formula, symmetry, case, measured, method, remark, result
hexagonal BBr₃ (tribromoborane), P6₃/m, under 2 GPa pressure, BBr3 (P63/m) at ambient pressure: volume = 30.65 Å³/atom (diffraction), PET-OMAD-S+D3(BJ) (machine-learned potential), -, volume 24.1 Å³/atom
cubic AlNbO₄ (aluminium niobate), F4̄3m, -, -, BLYP, -, volume 24.8 Å³/atom
tetragonal TiTaNb, I4mm, -, -, AM05, -, density of states within about 0.2 eV of the Fermi level 1.785 states/eV per atom; mean Fermi velocity 3.251 10⁵ m/s
SnZr3SSe7, P3m1, -, -, HSE06+D3(BJ), -, energy of formation -1.31 eV/atom
Mg5PdSn, P4/mmm, -, -, DFT (PBEsol), -, energy of formation -0.33 eV/atom
orthorhombic La₂CuO₄ (lanthanum cuprate), Cmce, -, volume = 13.63 Å³/atom (diffraction), MACE-MPA-0 (machine-learned potential), -, volume 14.0 Å³/atom
Al4PAs3, R3m, -, -, PET-OMAD-S (machine-learned potential), -, shear modulus (Hill average) 36.94 GPa; Young's modulus (Hill average) 94.42 GPa; elastic constant C11 128.3 GPa; elastic constant C12 46.94 GPa; elastic constant C13 37.85 GPa; elastic constant C33 136.5 GPa
Ti2Cu2InGa, P-6m2, on the lattice of Ti2Pd2InGa, -, r2SCAN meta-GGA, -, phonon-limited resistivity at 300 K 48.6 μΩ cm
tetragonal WNi₃Zn₂, P4/mmm, -, -, HSE06 hybrid DFT, -, elastic constant C33 229.1 GPa; elastic constant C44 123.0 GPa; Poisson's ratio (Hill average) 0.290; longitudinal speed of sound in a polycrystal 5.235 km/s; transverse speed of sound in a polycrystal 2.846 km/s; elastic Debye temperature 410.8 K
orthorhombic Ca₆PdSb₂Au₃, Immm, -, -, r2SCAN meta-GGA, -, density 6.461 g/cm³; mean distance to the nearest neighbour 3.080 Å; lattice constant a 5.114 Å; lattice constant b 7.413 Å; lattice constant c 16.02 Å; mean distance from Pd to its 8 nearest neighbours 3.147 Å
rhombohedral B₄PAs₂Sb, R3m, -0.5% (112̄0) biaxial strain, -, DFT (PBEsol), -, lowest optical phonon at the zone centre (negative if imaginary) 89.54 cm⁻¹
hexagonal TiCuAl, P6₃/mmc, -, -, DFT-LDA, -, calculated band gap 0.00 eV
rhombohedral Ag₂ZrCl₆, R3̄, -1% (0001) biaxial strain, -, DFT-LDA, -, calculated band gap 2.43 eV
monoclinic CsKAgSb, P2₁/m, "(001)-plane biaxial strain: -3.6%, cell clamped out of plane", -, MACE-MPA-0 (machine-learned potential), -, "energy relative to the unstrained cell 11.65 meV/atom; mean in-plane stress, positive in tension -1.389 GPa"
rhombohedral Al₂CO (aluminum monoxycarbide), R3̄m, +1.5% (101̄0) biaxial strain, -, r2SCAN meta-GGA, -, volume 10.1 Å³/atom
monoclinic Sn₃Ge₃SeSTe₄, Cm, -, -, HSE06 hybrid DFT, -, calculated band gap 0.46 eV
tetragonal Mn₂Fe₂Ni, I4mm, -, -, MEAM (force field), without LO-TO splitting, top optical phonon 252 cm-1
orthorhombic CaO₂ (calcium peroxide), Pna2₁, -3% (001) biaxial strain, "unstrained CaO2 (tetragonal, I4/mmm): refractive index = 1.895 (at 589 nm)", r²SCAN+D3(BJ)-ATM, -, lowest optical phonon at the zone centre (negative if imaginary) 135.4 cm⁻¹; mean electronic relative permittivity 3.268; long-wavelength refractive index (mean over directions) 1.808
monoclinic Hf₂GeS₄Se₂, Cm, uniaxial strain ∥ [010]: -1.5%, -, B3LYP, -, calculated smallest direct gap 1.618 eV
CaScS2, P4/mmm, -, -, PET-MAD-S 1.6 (machine-learned potential), -, lowest optical phonon at the zone centre (negative if imaginary) 119.8 cm⁻¹
NbW, Cmmm, at 10 GPa, -, DFT (PBEsol), -, electron-phonon coupling constant λ 0.258; electrons' mean free path at 300 K 18.17 nm
monoclinic MoAs₂ (molybdenum diarsenide), C2/m, -, -, HSE06 hybrid DFT, -, density of states within about 0.2 eV of the Fermi level 0.171 states/eV per atom
rhombohedral Sc₂AsS, R3̄m, -, -, r2SCAN meta-GGA, -, resistivity from phonons at 300 K (in the basal plane) 19.17 μΩ cm; resistivity from phonons at 300 K (along c) 17.36 μΩ cm; electron-phonon coupling constant λ 0.318; electrons' mean free path at 300 K 7.892 nm
tetragonal BaLaCuO₄, I4mm, -, -, WC, -, volume 13.8 Å³/atom